Task: estimate the mBEEF result for Hf4Mo in C2/m, monoclinic (remark: doubtful: it includes the strain energy of another functional's geometry).
Answer: E − E(R-3m) 21.88 meV atom⁻¹

Task: estimate the SevenNet-0 (machine-learned potential) result for MgRuCo2C in P4/mmm, tetragonal (-3% equibiaxial strain in (001)).
Answer: V/N 11.1 Å3/atom

Task: estimate the SOGGA result for SrNiF4 in Cmcm, orthorhombic.
Answer: magnetic moment 0.33 μB per atom

Q: What does OFR2 give for calcium hydride (CaH2) in Fm-3m, cubic?
A: The formation energy from the elements is -0.61 eV per atom.
As measured, CaH2 (Pnma) has a formation enthalpy of -186.3 kJ/mol (298 K).

Q: What does HSE06+D3 give for AgTaI6 in C2/m, monoclinic?
A: The calculated minimum direct energy gap is 0.941 eV.

Q: What does HSE06 hybrid DFT give for GaAl4As2Sb3 in I-4m2, tetragonal?
A: The V/N is 26.6 Å3/atom.

Q: What does DFT (PBEsol) give for Ag6ZnGa in P-6m2, hexagonal?
A: The V/N is 16.1 Å3/atom.

Q: What does HSE06 hybrid DFT give for ScNb4 in C2/m, monoclinic?
A: The mean density of states in a window of roughly ±0.2 eV centred on EF is 1.048 states/eV per atom.

Q: What does rMS-RPBEl give for Pb2CdSSe2 in I4mm, tetragonal (remark: doubtful: it includes the strain energy of another functional's geometry)?
A: The formation energy from the elements is -0.41 eV per atom.

Q: What does rVV10 give for C15Bi2O15W3 in P-1, triclinic (remark: without LO-TO splitting)?
A: The top zone-centre optical mode is 2043 cm^-1.

Q: What does WC give for CaCu4SbAs in Cmmm (at 12 GPa)?
A: The mean density of states in a window of roughly ±0.4 eV centred on EF is 0.228 states/eV per atom.

Q: What does MACE-MPA-0 (machine-learned potential) give for NbCuAl in Imma, orthorhombic?
A: The formation energy from the elements is -0.33 eV per atom.

Task: estimate the DD-PBE0 result for InAl11O17 in P63/mmc, hexagonal (-1% equibiaxial strain in (10-10)).
Answer: calculated bandgap energy 6.00 eV

Q: What does r2SCAN+SOC give for PbNb6S16 in Amm2, orthorhombic (4 GPa)?
A: The calculated bandgap energy is 0.00 eV.

Q: What does r2SCAN meta-GGA give for In3Ga2AlP6 in Pm (+6.75% shear strain between [010] and [100])?
A: The avg. NN distance rNN is 2.397 Å, the shortest center-to-vertex distance in the Al coordination polyhedron is 2.350 Å and the distance from aluminum to the furthest atom in its first coordination sphere is 2.441 Å.

Q: What does DFT (PBEsol) give for SiSn in P-3m1 (remark: without LO-TO splitting)?
A: The top zone-centre optical mode is 452 cm^-1.

Q: What does PET-MAD-S 1.6 (machine-learned potential) give for HfCuGa2 in Cmcm, orthorhombic?
A: The V/N is 15.7 Å3/atom.

Q: What does HSE06+D3 give for selenium dioxide (SeO2) in Pmc21, orthorhombic (-0.75% equibiaxial strain in (100))?
A: The lowest photon energy hν with α ≥ 10 μm⁻¹ is 5.684 eV, the reflectivity at 589 nm is 9.990 %, the 589 nm refractive index is 1.924, the optical extinction coefficient at a wavelength of 589 nm is 0.000, the 193 nm refractive index is 2.432 and the optical extinction coefficient at a wavelength of 193 nm is 0.902.
In the lab, unstrained SeO2 (P42/mbc) shows a refractive index of 1.76 (at 589 nm).

Q: What does BEEF-vdW give for Ba2MnSe4 in I4/mmm, tetragonal (remark: not the ground state)?
A: The mean density of states in a window of roughly ±0.4 eV centred on EF is 0.709 states/eV per atom and the maximum local spin moment is 3.165 Bohr magnetons.

Q: What does r2SCAN meta-GGA give for Zn2PN3 in Cmc21, orthorhombic ([100] axis strained uniaxially by +1.2%)?
A: The hole effective mass (harmonic mean over directions) is 0.851 m₀, the strain energy per atom is 1.273 meV atom⁻¹ and the uniaxial stress (tension positive) is 3.383 GPa.

Task: estimate the HSEsol result for CuMnO2 in P-1, triclinic (+2% equibiaxial strain in (001)).
Answer: maximum local spin moment 3.774 Bohr magnetons
Experimentally, unstrained CuMnO2 (triclinic low-temperature crednerite (C-1 setting), P-1) has an ordered moment of 3.03 μB (for Mn, 4 K, neutron powder diffraction).

Q: What does HSE06 hybrid DFT give for AuAg4Zn4 in I4/mmm, tetragonal?
A: The formation energy from the elements is -0.09 eV per atom.

Q: What does vdW-DF-C09 give for CaScTl6 in P4/mmm?
A: The mean density of states in a window of roughly ±0.2 eV centred on EF is 0.672 states/eV per atom.

Task: estimate the DFT (PBEsol) result for Co2CuIn2 in I4/mmm (-2.4% uniaxial strain along [100]).
Answer: magnetic moment 0.60 μB per atom

Task: estimate the r2SCAN meta-GGA result for Li2BaSiO4 in I-42m.
Answer: electron effective mass m* 0.52 m₀

Q: What does rVV10 give for SnVS3Se in Pm, monoclinic?
A: The formation energy from the elements is -0.59 eV per atom.

Task: estimate the PET-OMat-S+D3(BJ) (machine-learned potential) result for Sr2SeI2 in P-3m1.
Answer: second-order elastic constant C44 7.86 GPa and Poisson's ratio νH in the Hill approximation 0.277

Task: estimate the DFT (PBEsol) result for Hf4FeAl2O in P-3m1, trigonal.
Answer: theoretical density 10.64 g/cm3, avg. NN distance rNN 2.519 Å, cell length a 3.120 Å, unit cell dimension c 15.55 Å and average distance from the Hf site to the atoms in its nearest-neighbour shell 2.803 Å

Task: estimate the r2SCAN meta-GGA result for TiCu2Al in P4/mmm, tetragonal (P4/mmm ordered phase, 67% dissimilar pairs).
Answer: V/N 13.7 Å3/atom
Experiment gives TiCu2Al (Fm-3m) a volume of 13.66 Å³/atom (diffraction).

Q: What does DFT (PBEsol) give for LiTaS3 in Pnma, orthorhombic?
A: The formation energy from the elements is -0.96 eV per atom.

Q: What does DFT (PBEsol) give for UPt2In in I4/mmm, tetragonal (+2% equibiaxial strain in (001))?
A: The mean density of states in a window of roughly ±0.4 eV centred on EF is 1.676 states/eV per atom, the maximum local spin moment is 1.484 Bohr magnetons, the strain energy per atom is 8.772 meV atom⁻¹ and the average in-plane stress (σxx + σyy)/2 (tensile > 0) is 3.582 GPa.

Task: estimate the WC result for Hg2PbBi5 in Cm, monoclinic (+1.6% equibiaxial strain in (010)).
Answer: mean density of states in a window of roughly ±0.2 eV centred on EF 0.473 states/eV per atom